Computed values

We ran GGA-PBEsol on Ta3V2SiC [Fd-3m] and found that its cell volume per atom is 13.7 Å^3/atom.
We ran r²SCAN on Zn6TlNaRb2O8 [P21, No. 4] and found that its cell volume per atom is 15.3 Å^3/atom.
We ran r²SCAN on Y3O4Br [Cmcm, No. 63] and found that its cell volume per atom is 15.8 Å^3/atom.
When SbI4 [P-43m, No. 215] is calculated with r²SCAN+rVV10, the cell volume per atom is 42.8 Å^3/atom.
Experiment gives GeTe (Fm-3m) a volume of 27.27 Å³/atom (diffraction). We ran r²SCAN+rVV10 on cubic GeTe [Fm-3m] and found that its cell volume per atom is 26.3 Å^3/atom.
We ran r²SCAN on Be3Ni2Si [R-3m, No. 166] and found that its cell volume per atom is 9.6 Å^3/atom.
When NbLiSiO5 [Pnma, No. 62] is calculated with r²SCAN, the cell volume per atom is 11.5 Å^3/atom.
When Pa2PbC [R-3m] is calculated with r²SCAN, the cell volume per atom is 21.6 Å^3/atom.
We ran r²SCAN+rVV10 on AsSF [P212121, No. 19] and found that its cell volume per atom is 19.2 Å^3/atom.
We ran r²SCAN on PtIr4OsTa3Y3Sb6 [Pmm2, No. 25] and found that its cell volume per atom is 21.6 Å^3/atom.
We ran r²SCAN+rVV10 on Al2Os3Mo [P-3m1, No. 164] and found that its cell volume per atom is 14.0 Å^3/atom.
Experiment gives Au2CaSi2 (I4/mmm) a volume of 18.70 Å³/atom (diffraction). We ran r²SCAN+rVV10 on Au2CaSi2 [I4/mmm, No. 139] and found that its cell volume per atom is 18.7 Å^3/atom.
When lanthanum nickel carbide [Amm2, No. 38] is calculated with r²SCAN, the cell volume per atom is 13.9 Å^3/atom.
We ran r²SCAN on Be2TiZr3B6 [P6/mmm, No. 191] and found that its cell volume per atom is 10.5 Å^3/atom.
We ran r²SCAN+U+rVV10 on CrVO4H2 [C2/m, No. 12] and found that its cell volume per atom is 8.9 Å^3/atom.
Measurements on NiGe (Pnma) find a volume of 13.40 Å³/atom (diffraction). We ran r²SCAN on NiGe [P4/nmm] and found that its cell volume per atom is 13.0 Å^3/atom.
When InZnHgAgSeS3 [P1, No. 1] is calculated with HSEsol, the cell volume per atom is 23.6 Å^3/atom.
We ran r²SCAN on Ti4O3NF4 [P4/mmm, No. 123] and found that its cell volume per atom is 10.7 Å^3/atom.
We ran r²SCANh on Ca2Mg3ZnP4 [P-3m1] and found that its cell volume per atom is 20.9 Å^3/atom.
We ran r²SCAN on MgRhIn [P42/mmc] and found that its cell volume per atom is 20.2 Å^3/atom.
We ran r²SCAN on V2SrBaO6 [P63/mmc, No. 194] and found that its cell volume per atom is 12.5 Å^3/atom.
We ran r²SCAN+rVV10 on Co2CuP2N5 [Cmc21, No. 36] and found that its cell volume per atom is 9.9 Å^3/atom.
When SnGeAs3P [P2, No. 3] is calculated with HSE, the cell volume per atom is 27.2 Å^3/atom.
When ZrBiBaCs3Te3 [P21/c, No. 14] is calculated with r²SCAN, the cell volume per atom is 51.1 Å^3/atom.
When Al15Mg5O3 [P4/mmm, No. 123] is calculated with r²SCAN, the cell volume per atom is 14.9 Å^3/atom.
We ran r²SCAN on Y2CTe [Fd-3m, No. 227] and found that its cell volume per atom is 22.5 Å^3/atom.
Measurements on Bi2CuO4 (P4/ncc) find a volume of 14.96 Å³/atom (2 K, diffraction). We ran r²SCAN+U on copper bismuth oxide [P4/ncc, No. 130] and found that its cell volume per atom is 15.1 Å^3/atom.
We ran r²SCAN on CsNpO4 [Pbcm] and found that its cell volume per atom is 18.4 Å^3/atom.
We ran r²SCAN on Na3MgP [P-3m1] and found that its cell volume per atom is 30.6 Å^3/atom.
We ran r²SCAN on MgZr2N3 [I4/mmm] and found that its cell volume per atom is 11.6 Å^3/atom.
We ran r²SCAN on UHg3O6 [R-3, No. 148] and found that its cell volume per atom is 16.7 Å^3/atom.
When VCuO3 [R-3c, No. 167] is calculated with r²SCAN, the cell volume per atom is 9.6 Å^3/atom.